DFT results

* Hf3W3C5 in Cm, +0.5% biaxial strain in the (001) plane: DFT (PBEsol) calculated band gap 0.00 eV
* iridium cobalt nickel silicide (Ir2CoNiSi4) in No. 6: DFT (PBE) lattice constant a 5.339 Å, unit-cell parameter b 3.316 Å, c-axis lattice parameter 6.056 Å, volumetric mass density 9.518 g/cc, mean nearest-neighbor separation 2.351 Å, β angle of the conventional unit cell 90.19 deg
* Cu2WS2Se2 in No. 3: rev-vdW-DF2 d_min(Cu–first shell) 2.296 Å, longest Cu bond length in the first coordination shell 2.747 Å
* ZrNF in F-43m, +1% uniaxial strain along [001]: PET-OMat-S (machine-learned potential) atomic volume 11.8 Å^3/atom
* W3MoO8 in Imm2: rev-vdW-DF2 calculated minimum direct band gap 1.327 eV
* intermetallic FeNi in No. 123, at the lattice parameters of FePd: DFT (PBEsol) net spin moment 1.75 μ_B/atom; vs experimental value: unstrained FeNi (alloy, Fm-3m): saturation moment per atom = 1.64 μB (magnetic induction)
* potassium lanthanum hafnium oxide (KLaHf2O6) in No. 123: MACE-MPA-0 (machine-learned potential) GH 89.50 GPa, polycrystalline Young's modulus (Hill) 228.9 GPa, C11 311.1 GPa, C12 84.91 GPa, C13 105.3 GPa, C33 342.9 GPa
* Ge2VSbS5 in No. 156: rVV10 calculated band gap 0.00 eV